Computed values

| Compound | Space group | Case | Method | Remark | Result | lab value |
|---|---|---|---|---|---|---|
| VS2 | Fmm2, #42 | - | r2SCAN+rVV10 | - | monolayer electron affinity 5.82 eV; net moment μ_net of the free-standing layer 1 μB per formula unit; layer height h from lowest to highest nucleus 2.96 Å; center-to-center distance between adjacent layers in the bulk 6.15 Å; shortest interlayer contact distance d_min 3.57 Å | - |
| tetragonal perovskite SrHfO3 | - | (100)-oriented surface, O-terminated, with SrHfO beneath, from the bulk band edges | r²SCAN | - | EA 1.82 eV | - |
| Gd2Mo3O12 | P-421m, #113 | - | r²SCAN | - | cell volume per atom 17.4 Å³ per atom | Gd2Mo3O12 (C2/c): volume = 13.74 Å³/atom (300 K, diffraction) |
| Sc2GeS4 | Pnma, #62 | (001)-oriented surface, S-terminated, with Ge beneath, from the bulk band edges | r²SCAN | - | ionization potential (IP) 5.89 eV | - |
| MoSe2 | R3m, #160 | - | HSE06 | - | calculated Eg (1L) 1.89 eV | - |
| In6WO12 | R-3, #148 | O self-interstitial (O_i) | r2SCAN with HSE06 band edges | - | no-phonon line energy for electron trapping by the defect in charge state -1 1.89 eV; Franck-Condon shift dFC for capture of an electron by a center of charge -1 1.32 eV; mean energy of the phonons coupled to electron capture by a center of charge -1 58 meV; lower-bound Huang-Rhys factor for capture of an electron by the defect with charge -1 22.7; classical energy barrier to non-radiative electron capture by the defect in charge state -1 0.06 eV | - |
| BaMgF4 | Cmc21, #36 | - | r²SCAN | - | distance between the nearest magnesium and fluorine atoms 1.94 Å; distance between the nearest barium and fluorine atoms 2.61 Å | - |
| orthorhombic BaSi2 | Pnma, #62 | (010)-oriented surface, Si-terminated, with Ba2Si2 beneath | r²SCAN | - | surface energy 0.54 J/m² | - |
| CaAcAgTe3 | P21/m, #11 | Ca on the Ag site (Ca_Ag), growth conditions most conducive to defect formation | r2SCAN+rVV10 with HSE06 band edges | - | defect formation energy with EF halfway between the VBM and CBM 1.64 eV | - |
| ScAlCO | P63mc | - | r2SCAN with HSE06 band edges | - | p-type Fermi-level pinning energy relative to the valence band maximum 0.30 eV; n-type pinning energy below the conduction band minimum -0.58 eV | - |
| K2LiAlP2 | Ibam, #72 | Al vacancy (V_Al) | r2SCAN with HSE06 band edges | further charges may be stable | (2-/3-) level relative to the valence band maximum 1.70 eV; (2-/3-) level's depth below the conduction band minimum 0.94 eV | - |
| Sb4(P2Se6)3 | P21/c, #14 | (001)-oriented surface, Se-terminated, with Se beneath | r2SCAN+rVV10 | - | calculated surface gap 1.65 eV | - |